First-principles data

With DFT-PBEsol, we obtain for WC-type vanadium(III) nitride an E_form of -1.4 eV per atom. In the lab, VN (Fm-3m) shows a formation enthalpy of -217.1 kJ/mol (combustion calorimetry).

Calculations on In2SeS in P3m1 (P3m1 order with 33% unlike pairs) with PBE+D3 (remark: doubtful: it includes the strain energy of another functional's geometry) yield an E_form of -0.6 eV per atom.

Calculations on MnFeIn4O8 in F-43m, #216 (+1% biaxial strain in the (001) plane) with PW91 (remark: not the ground state) yield a calculated energy gap of 0.0 eV.

With r²SCAN+rVV10, we obtain for FePSe3 in R-3 an average volume per atom of 20 Å^3/atom. Experimentally, FePSe3 (R3) has a volume of 22.43 Å³/atom (diffraction).

Calculations on Cs2Se (dicesium selenide) in P63/mmc, #194 with B3LYP yield a calculated energy gap of 3.5 eV.

Calculations on willemite-II trisilicon tetranitride in I-43d, #220 with MACE-MPA-0+D3(BJ) (machine-learned potential) yield a total energy with respect to the P31c structure of 85.63 meV atom⁻¹.

Calculations on TaNbMo2C2 in P3m1, #156 (P3m1 order with 40% unlike pairs) with DFT (LDA) yield an a of 3.067 Å, a cell length c of 9.423 Å, a density of 10.60 g/cm³ and a mean nearest-neighbour (NN) spacing of 2.120 Å.

Calculations on ordered LiCl0.8Br0.2 in I4/mmm, #139 (at 16 GPa) with LDA (VWN) yield a harmonic average of the effective mass of holes over crystal directions of 0.707 m_e.

With DFT-r2SCAN, we obtain for LiAgV2F8 in Cmcm, #63 a magnetization M of 0.3 μB per atom.

With DFT-PBEsol, we obtain for a 2D form of TlI (thallous iodide) a conduction band minimum below the vacuum level of 2.6 eV.

With DFT-r2SCAN, we obtain for SrCaCd4Sb4 in C2/m an average volume per atom of 30 Å^3/atom.

Calculations on SiTeO4 in Cmmm, #65 with TPSS (remark: doubtful: it includes the strain energy of another functional's geometry) yield an E_form of -1.6 eV per atom.

With rSCAN, we obtain for Nb6AlSb in Pm-3, #200 a calculated energy gap of 0.0 eV.

Calculations on Ni2Cu5 in C2/m (-3% biaxial strain in the (001) plane) with DFT-PBE yield an a of 7.768 Å, a lattice parameter b of 3.501 Å, a cell length c of 5.908 Å, a density of 9.105 g/cm³, a mean nearest-neighbour (NN) spacing of 2.468 Å and a distance from nickel to the closest atom in its first coordination shell of 2.463 Å.

Calculations on BaTi2HfO6 in P4/mmm with MACE-MPA-0 (machine-learned potential) yield an E_form of -2.9 eV per atom.

Calculations on A15 Cr3Ir with PET-MAD-S 1.6 (machine-learned potential) yield an average volume per atom of 12 Å^3/atom. Measurements on it find a volume of 12.71 Å³/atom (diffraction).